At the MACE-MPA-0 (machine-learned potential) level, Mn$_{5}$Fe$_{6}$Si (space group Immm, #71) (remark: without LO-TO splitting) shows a highest Γ-point phonon frequency of 323 cm-1. According to PBE0, Mg$_{2}$SiS$_{4}$ (space group P$\bar{3}$m1, #164) ([11$\bar{2}$0] axis strained uniaxially by -2%) has a calculated E$_{g}$^dir of 4.134 eV. According to DFT (r2SCAN), HfTa (space group Pm$\bar{3}$m, #221) has a volume per atom of 20 Å³ per atom. At the HISS level, C$_{3}$H$_{3}$N$_{7}$S$_{3}$ (space group P$\bar{1}$, #2) (pressure: 3 GPa) (remark: doubtful) shows a directional harmonic mean hole mass ⟨1/m$_{h}$*⟩⁻¹ of 3.094 mₑ. At the MS-B86bl level, DyPtPb (space group F$\bar{4}$3m, #216) (in the unit cell of DyAuPb) shows a density of states within about 0.2 eV of the Fermi energy of 3.253 states/eV per atom, an average electron speed at the Fermi level of 1.055 10⁵ m/s, a spin polarization near the Fermi level of -69.63 % and a max. atomic spin moment m$_{s}$ of 4.651 μB. According to DFT (PBEsol), PtCuPTe$_{2}$ (space group Cmc2$_{1}$, #36) (+1% equibiaxial strain in (100)) has a volume per atom of 21 Å³ per atom. According to DFT (r2SCAN), Sr$_{3}$IrO$_{6}$ (space group Fm$\bar{3}$m, #225) (in the unit cell of Ba$_{3}$IrO$_{6}$) has a calculated bandgap energy of 0.5 eV. According to DFT (PBEsol), MgGa$_{2}$SSe$_{3}$ (space group P1, #1) ([001] axis strained uniaxially by +1%) has a strain-induced change in total energy of 0.361 meV per atom and a uniaxial tensile stress (negative in compression) of 0.517 GPa. At the DFT (PBEsol) level, YScO4 (space group Cm) (+0.5% biaxial strain in the (001) plane) shows a volume per atom of 12 Å³ per atom. According to hybrid DFT (HSE06), ordered SrSe$_{0.25}$Te$_{0.75}$ (space group Cmmm, #65) has a volume per atom of 36 Å³ per atom. According to DFT (PBEsol), titanium monoselenide (space group Pnma, #62) has a volume per atom of 17 Å³ per atom. Experimentally, TiSe (Pnma) has a volume of 17.56 Å³/atom (diffraction). At the DFT (r2SCAN) level, W$_{3}$Pt (space group Pm$\bar{3}$n, #223) shows a heat of formation of 0.0 eV/atom. According to DFT (LDA), MnAl (space group Pm-3m) has a magnetic moment per atom of 0.9 μ_B/atom. According to DFT (PBEsol), Sc$_{3}$GeN (space group Pm$\bar{3}$m, #221) (pressure: 3 GPa) has a volume per atom of 16 Å³ per atom. At the r2SCAN+rVV10 level, Nb4Al3 (space group I4/mmm) shows a density of states within about 0.2 eV of the Fermi energy of 0.852 states/eV per atom. According to hybrid DFT (HSE06), manganese selenide (space group P$\bar{3}$m1, #164) (-2% equibiaxial strain in (0001)) has a calculated E$_{g}$^dir of 2.786 eV and a max. atomic spin moment m$_{s}$ of 4.385 μB. As measured, MnSe (F-43m) has a band gap of 3.4 eV (film). At the DFT (PBEsol) level, zircon-type ScVO4 (space group I41/amd) (-1.2% uniaxial strain along [001]) shows a volume per atom of 12 Å³ per atom. Measurements on unstrained ScVO4 (I41/amd) find a volume of 11.72 Å³/atom (diffraction). At the GW (G0W0 from PBEsol) level, C$_{8}$H$_{6}$Se$_{2}$ (space group P2$_{1}$/c, #14) shows a calculated bandgap energy of 3.9 eV. At the OFR2 level, A15 V3Au (space group Pm-3n) shows a volume per atom of 14 Å³ per atom. In experiments on V3Au (Pm-3m), the volume is 15.57 Å³/atom (diffraction). According to DFT (r2SCAN), URe$_{2}$ (space group P6$_{3}$/mmc, #194) ([0001] axis strained uniaxially by +2%) has a volume per atom of 18 Å³ per atom. Experimentally, unstrained URe2 (P63/mmc) has a volume of 18.24 Å³/atom (diffraction). At the DFT (r2SCAN) level, InGaAlP$_{3}$ (space group P3m1, #156) (in the unit cell of InGaAlAs$_{3}$) shows a calculated bandgap energy of 1.0 eV. According to HSE12, orthorhombic copper zinc silicon selenide (pressure: 2 GPa) has a strong-absorption edge at α = 10 × 10⁴ cm⁻¹ of 3.612 eV, an optical reflectivity at a wavelength of 589 nm of 22.24 %, a n(589 nm) of 2.785, an absorption index k at 589 nm of 0.001, a n(193 nm) of 2.663 and an absorption index k at 193 nm of 1.511. At the DFT (r2SCAN) level, BaSnCl$_{4}$ (space group P4/mmm, #123) shows a θ$_{D}$^el of 181.4 K. At the DFT (LDA) level, AgAlSeSO8 (space group C2/m) (C2/m order with 0% unlike pairs) (remark: doubtful: it includes the strain energy of another functional's geometry) shows a heat of formation of -1.4 eV/atom. According to PBEsol+U, an isolated sheet of plutonium tribromide has an electron affinity (EA) of 4.2 eV. According to DFT (r2SCAN), Ca4Au3Sb (space group I4/mmm) has a calculated bandgap energy of 0.0 eV. According to GLLB-SC, Sn$_{2}$SiSe$_{3}$S (space group Cc, #9) has a directional harmonic mean hole mass ⟨1/m$_{h}$*⟩⁻¹ of 0.805 mₑ. At the hybrid DFT (HSE06) level, La$_{2}$CuIrAs$_{2}$O$_{2}$ (space group P$\bar{4}$m2, #115) (-1.5% equibiaxial strain in (001)) shows a density of states within about 0.2 eV of the Fermi energy of 0.296 states/eV per atom. At the MS-PBEl level, Ni4AgAl5 (space group P4/mmm) (remark: doubtful) shows a density of states within about 0.2 eV of the Fermi energy of 0.360 states/eV per atom. According to r2SCAN+D3(BJ), Li$_{2}$TeCl$_{6}$ (space group P$\bar{3}$1c, #163) has a volume per atom of 23 Å³ per atom. At the DFT (PBEsol) level, Mo5Fe3 (space group Cmmm) shows a heat of formation of 0.2 eV/atom. According to DFT (PBEsol), LaKSeTe (space group R3m, #160) (in the unit cell of LaTlSeTe) has a calculated E$_{g}$^dir of 2.049 eV.